Simulation summary

Formula & Space group & System & observed & Functional & Result \\
\hline
CsC2As & Cmcm & - & - & r²SCAN & bulk modulus B$_0$ 42 GPa \\
dipotassium disilicate (K$_2$Si$_2$O$_5$) & I4/mcm, tetragonal & - & K2Si2O5 (Cc): volume 15.15 Å³/atom (150 K, diffraction) & r²SCAN & volume 19 Å³ per atom \\
Sr$_4$MgTe$_5$ & I4, tetragonal & - & - & r²SCAN & volume 36 Å³ per atom \\
α-arsenic monosulfide & - & phosphorus-on-sulfur substitution & - & the study of a defect (r²SCAN+rVV10, along one configuration coordinate) & defect electron-phonon coupling strength (Huang-Rhys S) 8.3; room-temperature linewidth of the acceptor emission band 0.24 eV \\
(100)-oriented BaPbTe$_2$ surface & I4$_1$/amd, tetragonal & - & - & r²SCAN+rVV10 & ionisation energy 4.6 eV \\
WO3 & P63cm & - & - & PBE0 & net spin moment 0.0 μB per atom \\
LiBeSb & P4/nmm, tetragonal & hydrogen interstitial & - & r²SCAN, against HSE06's band edges & E$_f$(H_i⁺, E$_F$ = E$_{VBM}$) 1.65 eV \\
Cs3Li2CuTe3 & P-1 & - & - & HSE & calculated VBM–CBM gap 2.6 eV \\
Ta$_{28}$O$_{33}$ & P4/mmm, tetragonal & - & - & r²SCAN & net spin moment 0.0 μB per atom \\
Pt$_4$Cu$_3$ & R$\bar{3}$m, rhombohedral & - & - & r²SCAN & ΔE$_f$ -0.2 eV atom⁻¹ \\
LaBiSbI3 & P3 & - & - & r²SCAN+rVV10 & calculated density 5.00 g/cm^3; energy relative to competing phases 110 meV/atom; cohesive energy of the solid 3.40 eV atom⁻¹ \\
germanium ditelluride (GeTe$_2$) & P3m1, trigonal & - & - & r²SCAN+D4 & calculated minimum vertical gap between the valence and conduction bands 0.34 eV \\
SmTiGe & P4/nmm, tetragonal & - & volume 21.45 Å³/atom (diffraction) & r²SCAN & volume 22 Å³ per atom \\
t-lanthanum orthoniobate & - & - & - & r²SCAN & ε$_{inf}$ 4.33; min. optical phonon freq. (Γ point) 88 cm⁻¹; top of the phonon spectrum at Γ with the LO–TO correction applied 822 cm⁻¹ \\
Ba$_2$BiO$_2$(AsO$_4$) & Cmc2$_1$, orthorhombic & (010) facet & - & r²SCAN & surface energy 0.5 J/m2 \\
Ba$_4$Al$_6$O$_{12}$(O$_2$) & R3m, rhombohedral & - & - & r²SCAN & energy relative to competing phases 17 meV/atom \\